Computed values

| crystal | symmetry | system | functional | result | measured |
|---|---|---|---|---|---|
| CuPt-ordered GaAs0.5P0.5 | - | - | r2SCAN meta-GGA | shear modulus 52 GPa; Young's modulus 129 GPa | - |
| GdCoGa5 | P4/mmm | (103) surface | r2SCAN meta-GGA | surface energy 1.3 J/m² | - |
| Zr6Nb2O17 | C2 | - | r2SCAN meta-GGA | volume 11 Å³ per atom | - |
| Cs3PSe4 | Pnma, #62 | - | r2SCAN meta-GGA | net magnetic moment 0.0 μB per atom | - |
| Fe5Ni7 | C2/m | - | r2SCAN meta-GGA | formation energy -0.1 eV per atom | - |
| Ti4FeSb2 | I4/mcm, #140 | - | r2SCAN meta-GGA | formation energy -0.5 eV per atom | - |
| Tc3P | I-42m, #121 | - | r2SCAN meta-GGA | volume 14 Å³ per atom | - |
| Li7Ti5O12 | C2/m, #12 | - | r2SCAN meta-GGA | formation energy -2.9 eV per atom | - |
| Mg2BiN (100) surface | Imma, #74 | - | r2SCAN+rVV10 | work function 4.1 eV | - |
| LiMgVO4 | Cmcm, #63 | - | HSE06 hybrid DFT | theoretical least direct gap 5.21 eV | band gap 3.43 eV (powder, UV-Vis diffuse reflectance) |
| KCaSiO3(OH) | P21, #4 | - | HSE06 hybrid DFT | theoretical band gap 6.2 eV | - |
| C4H4N8 | P21/c | - | r2SCAN meta-GGA | shear modulus 7 GPa; Young's modulus 17 GPa | - |
| Mg3NiO4 | R-3m, #166 | - | r2SCAN+U | formation energy -2.6 eV per atom | - |
| Cs3SbH2 | Pnma, #62 | - | r2SCAN meta-GGA | density 3.82 g/cm³; energy above competing phases 8 meV/atom; cohesive energy 1.96 eV/atom | - |
| Ti2Pd2Cu | Cmcm | no spin | r2SCAN meta-GGA | volume 15 Å³ per atom | - |
| Cu6InO8 | Fm-3m | - | r2SCAN meta-GGA | net magnetic moment 0.1 μB per atom | - |